DFT results

PBEsol run on CGe₃ [R3m, No. 160], (112̄0) surface, 7.2 Å film finished: density of states within about 0.2 eV of the Fermi energy = 0.245 states/eV per atom
PET-OMat-S+D3(BJ) (machine-learned potential) run on LiAg₃Cl₄ (lithium silver chloride) [C2/m, No. 12], (100) surface, 12.8 Å film finished: γ_surf = 0.49 J m⁻²
MS2 run on α-Ga, (010) surface, 7.7 Å film (remark: doubtful: it includes the strain energy of another functional's geometry) finished: γ_surf = 0.94 J m⁻² [measured: Ga (Cmce): mean surface energy = 0.767 J/m² (283 to 293 K)]
AM05 run on HfVSi [P4/nmm] finished: density of states within about 0.4 eV of the Fermi energy = 0.476 states/eV per atom
PBEsol run on dhcp Al, V_Al⁰ center (site 2 of 2), 48-atom cell, from the pure elements (remark: doubtful) finished: energy of formation = 0.68 eV
r2SCAN run on Li₂CuW₂O₈ (lithium copper tungsten oxide) [P1̄, No. 2] finished: net spin moment = 0.08 μ_B/atom
vdW-DF2 run on GeN₂OSi [Cm, No. 8], P_O center (next to 2 Si), 1 in 6 finished: net spin magnetic moment per cell = 1 Bohr magnetons, largest single-site spin moment (m_max) = 0.676 Bohr magnetons
PBEsol run on HfSiO4 [Cmmm], (010) surface, 6.5 Å film finished: γ_surf = 1.09 J m⁻²
SevenNet-0 (machine-learned potential) run on Li₂CuAuO₂ (lithium copper gold oxide) [Fmmm, No. 69] finished: K_0 = 67 GPa
r2SCAN run on PtNiGe2 [Pmn21], (100) surface, 7.2 Å film finished: γ_surf = 1.39 J m⁻²
r2SCAN+rVV10 run on AsGaInP, (11-20) film, about 8 Å thick (on the ordered crystal's own axes) finished: E_vac − E_VBM = 5.45 eV
PBEsol run on 2H-Au, Ni_Au center, 1 in 36 finished: lattice parameter a = 2.851 Å, lattice parameter c = 4.871 Å, doped-site bond distance d_avg, averaged over the 12 nearest neighbours = 2.844 Å, change in cell volume per atom = -0.992 %
PBE run on tetragonal BMo finished: lattice parameter a = 3.127 Å, lattice parameter c = 17.02 Å, mass per unit volume = 8.521 g/cm³, mean nearest-neighbor separation = 2.097 Å, shortest interatomic distance = 1.871 Å [measured: a = 3.11, c = 16.97 Å (α, BMo type), density = 8.77 g/cm³ (tetragonal, X-ray density)]
PBE+D3 run on AuInTe₂ (gold indium telluride) [R3m, No. 160] finished: density of states within about 0.2 eV of the Fermi energy = 0.221 states/eV per atom, mean Fermi velocity ⟨v_F⟩ = 4.264 10⁵ m/s
LDA run on ordered In₀.₅Ga₀.₅Se [P6̄m2, No. 187], In_Ga⁰ center, 32-atom cell finished: calculated width of the largest electronic gap close to E_F = 0.208 eV, calculated E_LUMO − E_HOMO = 0.208 eV
PBE0 run on MoSSe [P3̄m1, No. 164], Se_Mo⁰ center, 24-atom cell (remark: doubtful) finished: calculated width of the largest electronic gap close to E_F = 1.185 eV [measured: MoSSe (P3m1): optical gap = 1.78 eV (film, 1 layer, 0 K, photoluminescence of the neutral exciton)]